{"formula": "LiCaSi2", "sg": "Pnma", "xc": "DFT-PBE", "magnetic moment per atom [μB per atom]": 0.00}
{"formula": "Cs2AuBr", "sg": "Fm-3m", "xc": "DFT-PBE", "atomic volume [Å³/atom]": 42.4}
{"formula": "LaLu3O6", "sg": "R3", "xc": "r²SCANh", "formation enthalpy [eV atom⁻¹]": -3.79}
{"formula": "MnAlSb2O6", "sg": "P-1", "xc": "r²SCAN+rVV10", "largest atomic magnetic moment [μB]": 3.20, "net magnetization [T]": 0.00, "magnetic energy difference ΔE = E_other − EFM (lowest-energy other order) [meV per magnetic atom]": -26.4}
{"formula": "FeV3O8", "sg": "Cm", "xc": "r²SCAN+U", "atomic volume [Å³/atom]": 11.5}
{"formula": "Li2SnV3O8", "sg": "Cc", "xc": "r²SCAN+U", "computed smallest valence-to-conduction band separation at the same k-point [eV]": 0.91}
{"formula": "2H-LiTaS2", "sg": "P63/mmc", "xc": "DFT-r2SCAN", "magnetic moment per atom [μB per atom]": 0.00}
{"formula": "KSrTiOsO6", "sg": "P4mm", "xc": "r²SCAN+U", "magnetic moment per atom [μB per atom]": 0.00}
{"formula": "RbCuCoF7", "sg": "P-1", "xc": "r²SCAN+U", "computed smallest valence-to-conduction band separation at the same k-point [eV]": 1.94}
{"formula": "LiRhTiO4", "sg": "Pmn2_1", "case": "spin polarisation off", "xc": "DFT-r2SCAN", "volumetric mass density [g cm⁻³]": 5.12, "energy of cohesion [eV atom⁻¹]": 5.49, "expt.": "LiRhTiO4 (spinel, Fd-3m): density 4.94 g/cm³ (X-ray)"}
{"formula": "RaPbCl6", "sg": "R-3", "xc": "r²SCAN+rVV10", "volumetric mass density [g cm⁻³]": 4.94, "decomposition energy (negative if stable) [meV atom⁻¹]": 25, "energy of cohesion [eV atom⁻¹]": 3.27}
{"formula": "NaBiO2", "sg": "Cc", "xc": "DFT-HSE06", "computed smallest valence-to-conduction band separation at the same k-point [eV]": 2.26}
{"formula": "TaW2N3", "sg": "P4/mmm", "xc": "DFT-r2SCAN", "magnetic moment per atom [μB per atom]": 0.00}
{"formula": "CrPu2VO6", "sg": "P2_1/c", "xc": "PBE+U", "formation enthalpy [eV atom⁻¹]": -2.86}
{"formula": "La2GeI2", "sg": "P-3m1", "xc": "DFT-PBE", "atomic volume [Å³/atom]": 41.3, "expt.": "volume 37.29 Å³/atom (diffraction)"}
{"formula": "CsAgRu2O6", "sg": "P-31m", "xc": "r²SCAN+rVV10", "computed smallest valence-to-conduction band separation at the same k-point [eV]": 0.80}
{"formula": "Na2Te", "sg": "Fm-3m", "xc": "DFT-HSE06", "computed smallest valence-to-conduction band separation at the same k-point [eV]": 2.94}
{"formula": "Zr6Rh2Pt", "sg": "I422", "xc": "DFT-r2SCAN", "atomic volume [Å³/atom]": 20.0}
{"formula": "Th2AuAl3", "sg": "P6/mmm", "xc": "DFT-r2SCAN", "bulk modulus B0 [GPa]": 92}
{"formula": "Li2PdH2", "sg": "I4/mmm", "xc": "DFT-r2SCAN", "transport spin polarisation Pt (negative for minority spin) [%]": 0.0}
{"formula": "LaLuSe2", "sg": "Fd-3m", "xc": "DFT-r2SCAN", "bulk modulus B0 [GPa]": 81}
{"formula": "AgRuF7", "sg": "C2", "xc": "DFT-r2SCAN", "volumetric mass density [g cm⁻³]": 3.70, "decomposition energy (negative if stable) [meV atom⁻¹]": 37, "energy of cohesion [eV atom⁻¹]": 3.42}
{"formula": "CuFe2O4 (copper ferrite)", "sg": "I-4", "xc": "DFT-r2SCAN", "formation enthalpy [eV atom⁻¹]": -1.27, "expt.": "CuFe2O4 (phase not stated): formation enthalpy -230.69 kcal/mol (single crystal, 298 K)"}
{"formula": "MnCrO3(OH)", "sg": "Pm", "xc": "r²SCAN+U", "magnetic moment per atom [μB per atom]": 0.00}
{"formula": "FrFeF3", "sg": "Ama2", "xc": "r²SCAN+U", "largest atomic magnetic moment [μB]": 3.45, "net magnetization [T]": 0.00, "magnetic energy difference ΔE = E_other − EFM (lowest-energy other order) [meV per magnetic atom]": -11}
{"formula": "LiMgCo2H6", "sg": "P4/mmm", "case": "spin polarisation off", "xc": "DFT-r2SCAN", "formation enthalpy [eV atom⁻¹]": -0.21}
{"formula": "alpha-bismuth niobate", "xc": "r²SCAN+rVV10", "atomic volume [Å³/atom]": 13.8, "expt.": "volume 13.83 Å³/atom (diffraction)"}
{"formula": "K3Ag(CN)3", "sg": "P-1", "xc": "DFT-PBEsol", "formation enthalpy [eV atom⁻¹]": -0.03}
{"formula": "TiP2 (titanium diphosphide)", "sg": "Pnma", "xc": "DFT-PBEsol", "magnetic moment per atom [μB per atom]": 0.00}
{"formula": "SrCu2GeS4", "sg": "I-42m", "xc": "DFT-r2SCAN", "formation enthalpy [eV atom⁻¹]": -0.90}
{"formula": "Nb3Mn6Fe2B4", "sg": "Immm", "xc": "DFT-r2SCAN", "computed bandgap [eV]": 0.00}
{"formula": "BaLa2Be2HfO8", "sg": "P-3", "xc": "DFT-HSE06", "magnetic moment per atom [μB per atom]": 0.00}